Computed values

Formula  Symmetry  Case  Theory  Remark  Result  experiment
tetragonal Ti2Ir3Al  P4/mmm, tetragonal  -  HISS  -  calculated E_g 0.00 eV  -
tetragonal MgAg2SnTe4  I-42m, tetragonal  -  r²SCAN  without LO-TO splitting  top zone-centre optical mode 248 cm⁻¹  -
monoclinic silica  P2_1/c, monoclinic  -  r2SCAN+D3(BJ)-ATM  -  mean atomic volume 13.6 A^3/atom  SiO2 (P3221): volume = 13.03 Å³/atom (diffraction)
monoclinic PtTeBr2  P2_1/m, monoclinic  -  rev-vdW-DF2  -  electron band mass 0.42 m₀  -
cubic Cs3NaAu4  Pm-3m, cubic  -  r²SCAN  -  mean atomic volume 43.8 A^3/atom  -
rhombohedral AlPtS2  R-3m, rhombohedral  -  HSE  -  calculated E_g 0.00 eV  -
tetragonal Ti4Mn  I4/m, tetragonal  -  SevenNet-l3i5 (machine-learned potential)  -  elastic tensor component C44 2.41 GPa; ν (Hill average) 0.460; polycrystalline longitudinal sound velocity 5.041 km s⁻¹; v_t (polycrystal) 1.380 km s⁻¹; Debye temperature (elastic) 187.8 K  -
orthorhombic AgAl3  Pmmn, orthorhombic  -  GGA-PBEsol  -  near-Fermi-level density of states (DOS, window half-width ≈ 0.2 eV) 0.291 states/eV per atom  -
rhombohedral SnGe3O8  R-3, rhombohedral  -  PET-OMat-S (machine-learned potential)  doubtful: the cell and its end members may not have kept one structure  mixing enthalpy with respect to Pa-3 SnO2 and Pa-3 GeO2 -10.03 meV per atom  -
monoclinic Al7GaP3As4Sb  Pm, monoclinic  -  PET-OMat-S+D3(BJ) (machine-learned potential)  -  isotropic shear modulus μ (Hill approximation) 39.34 GPa; isotropic Young's modulus in the Voigt–Reuss–Hill (VRH) scheme 100.2 GPa; maximum zone-centre vibrational frequency of the computational cell 435.9 cm⁻¹; mixing enthalpy with respect to Pm Ga8P3As4Sb and Pm Al8P3As4Sb 1.231 meV per atom; ν (Hill average) 0.274; estimated Vickers hardness (empirical correlation) 5.940 GPa  -
Sn2Se3S  C2  -  r²SCAN  -  crystal density 4.425 g cm⁻³; average distance from each atom to its closest neighbor 2.483 angstrom; length of lattice vector a 11.88 angstrom; unit-cell parameter b 6.107 angstrom; lattice parameter c 6.019 angstrom; β angle of the conventional unit cell 119.5 deg  -
orthorhombic Hf2PtPd  Amm2, orthorhombic  -  optB88-vdW  doubtful: it includes the strain energy of another functional's geometry  E_f -0.94 eV atom⁻¹  -
InAl2NP2  I-4m2  -  r²SCAN  -  directionally averaged hole effective mass (harmonic mean) 0.272 m₀  -
cubic AgZnIn  F-43m, cubic  -  DFT-LDA  -  lowest optical phonon frequency at Γ (imaginary shown as negative) 116.3 cm⁻¹  -
orthorhombic WMoIrPt  Pmmm, orthorhombic  -  GGA-PBEsol  -  mean atomic volume 14.8 A^3/atom  -
trigonal rubidium tellurite  P321, trigonal  +0.75% biaxial strain in the (0001) plane  PET-OMAD-S (machine-learned potential)  -  mean atomic volume 23.3 A^3/atom  unstrained Rb2TeO3 (C2/m): volume = 22.73 Å³/atom (diffraction)
triclinic Ag2B2SeS3  P1, triclinic  -  r²SCAN  -  crystal density 4.214 g cm⁻³; average distance from each atom to its closest neighbor 2.066 angstrom; length of lattice vector a 5.276 angstrom; unit-cell parameter b 5.918 angstrom; lattice parameter c 6.008 angstrom; average distance between S and its 2 nearest neighbours 1.922 angstrom  -
trigonal InGaSe2  P3m1, trigonal  -  PET-MAD-S 1.6+D3(BJ) (machine-learned potential)  -  lowest optical phonon frequency at Γ (imaginary shown as negative) 19.30 cm⁻¹  -
tetragonal Ti3Fe2Zn  P4/mmm, tetragonal  at 7.5 GPa  r²SCAN  -  length of lattice vector a 2.928 angstrom; lattice parameter c 9.076 angstrom; crystal density 6.842 g cm⁻³; average distance from each atom to its closest neighbor 2.539 angstrom; d_min(Ti–first shell) 2.513 angstrom; longest Ti bond length in the first coordination shell 2.928 angstrom  -
rhombohedral Mg6HgO7  R-3m, rhombohedral  -  GGA-PBEsol  -  mean atomic volume 10.0 A^3/atom  -
rhombohedral PbB2ZrO6  R-3, rhombohedral  -  GGA-PBEsol  -  E_f -2.54 eV atom⁻¹  -
ScNiCuAl  F-43m  -  GGA-PBEsol  -  lowest optical phonon frequency at Γ (imaginary shown as negative) 109.9 cm⁻¹  -
monoclinic Au3BiTe4  C2/m, monoclinic  on the lattice of Ag3BiTe4  r²SCAN  without LO-TO splitting  top zone-centre optical mode 164 cm⁻¹  -
MgCd2ZnO4  R3m  -  MACE-MPA-0 (machine-learned potential)  without LO-TO splitting  top zone-centre optical mode 557 cm⁻¹  -
rhombohedral CdMg2S2Se  R3m, rhombohedral  -  PET-OMAD-S (machine-learned potential)  -  elastic tensor component C44 14.43 GPa; ν (Hill average) 0.364; polycrystalline longitudinal sound velocity 4.646 km s⁻¹; v_t (polycrystal) 2.149 km s⁻¹; Debye temperature (elastic) 248.5 K  -
Rb2HI  P4/mmm  -  GGA-PBEsol  doubtful: the cell and its end members may not have kept one structure  mixing enthalpy with respect to Fm-3m RbI and Fm-3m RbH 109.4 meV per atom  -
SrSc2HfO6  P-3m1  -  PET-OMat-S (machine-learned potential)  -  bulk modulus 141 GPa  -
orthorhombic YBi3O4Se2  Amm2, orthorhombic  +1% biaxial strain in the (001) plane  GGA-PBEsol  -  lowest optical phonon frequency at Γ (imaginary shown as negative) 53.32 cm⁻¹; orientationally averaged electronic relative permittivity ε_r,∞ 10.68; orientationally averaged refractive index in the long-wavelength limit 3.269  -
tetragonal Pt2PdGa  P4/mmm, tetragonal  -  r²SCAN  -  phonon resistivity ρ_ph perpendicular to c at room temperature 4.545 μΩ-cm; phonon-limited resistivity along the c axis at room temperature 6.969 μΩ-cm; dimensionless electron–phonon coupling λ_el-ph 0.196; electron mean free path λ (300 K) 17.88 nm  -
tetragonal CaCoRuGe2  I-4m2, tetragonal  -  GGA-PBEsol  -  bulk modulus 112 GPa  -
cubic ZrNi4Sn  F-43m, cubic  -  DFT-LDA  -  near-Fermi-level density of states (DOS, window half-width ≈ 0.2 eV) 0.933 states/eV per atom  -
cubic FrCsTiCl6  F-43m, cubic  -  HSE  -  mean atomic volume 33.0 A^3/atom  -